Computed values

When tetragonal LaScAl₂O₆ in P4/mmm, #123 (in the LaYAl₂O₆ lattice) is calculated with PBE, the theoretical minimum direct energy gap is 2.091 eV.
When orthorhombic CsTiOSe in Pmm2, #25 (in the RbTiOSe lattice) is calculated with r2SCAN, the magnetization M is 0.25 μB per atom.
We ran BLYP on monoclinic IrPdNi₂Si₄ in Pm, #6 and found that its volume per atom is 14.5 Å³ per atom.
We ran r2SCAN on monoclinic Y₂TaAsO₈ in Cm, #8 ((100)-plane biaxial strain: -2%) and found that its theoretical band-gap energy is 3.31 eV.
When hexagonal tungsten disulfide in P6₃/mmc, #194 (-1% axial strain in the [112̄0] direction) is calculated with LDA, the volume per atom is 16.8 Å³ per atom. As measured, unstrained WS2 (P63/mmc) has a volume of 17.68 Å³/atom (diffraction).
We ran HSE06 on zinc-blende SiGe in F-43m and found that its theoretical minimum direct energy gap is 2.681 eV.
When tetragonal zinc oxide in P4/mmm, #123 ((001)-plane biaxial strain: -2%) is calculated with LDA, the volume per atom is 12.8 Å³ per atom. Experimentally, unstrained ZnO (P63mc) has a volume of 11.90 Å³/atom (293 K, diffraction).
We ran PBEsol on ThNi2 in Fd-3m and found that its volume per atom is 15.6 Å³ per atom. In experiments on ThNi2 (P6/mmm), the volume is 17.34 Å³/atom (diffraction).
When tetragonal Sr₂ScNbO₆ in P4/mmm, #123 is calculated with HSE06, the theoretical minimum direct energy gap is 2.227 eV.
We ran vdW-DF-cx on β-silicon nitride (remark: without LO-TO splitting) and found that its top zone-centre optical mode is 1034 1/cm. Measurements on it find a highest zone-centre phonon of 1047 cm⁻¹ (Raman).
When a nanosheet of TiMo₂Se₆ is calculated with GFN1-xTB (tight binding), the density of states within about 0.2 eV of the Fermi energy is 0.396 states/eV per atom.
We ran HSE06 on tetragonal Zr₂HfSiO₈ in I4̄m2, #119 (in the Zr₂TiSiO₈ lattice) and found that its theoretical band-gap energy is 6.12 eV.
We ran rSCAN on orthorhombic Sb₂WO₆ in Aea2, #41 (remark: doubtful: it relaxed to a cell whose proportions differ from the given one's by over 8%) and found that its electron band mass is 1.48 m0.
We ran r2SCAN on FePb2TaO6 in C2/m and found that its mass density is 9.702 g/cm^3, its average nearest-neighbor distance is 2.119 Å, its a-axis lattice constant is 9.778 Å, its b lattice parameter is 5.655 Å, its cell parameter along the c axis is 5.684 Å and its β angle of the conventional unit cell is 125.5 deg.
When trigonal ordered ZnSe₀.₅Te₀.₅ in P3m1, #156 is calculated with Stillinger-Weber (force field), the volume per atom is 25.6 Å³ per atom.
When tetragonal Hf₂VRh in P4/mmm, #123 is calculated with PBEsol, the density of states within about 0.2 eV of the Fermi energy is 1.050 states/eV per atom and the mean Fermi velocity ⟨v_F⟩ is 3.218 10⁵ m/s.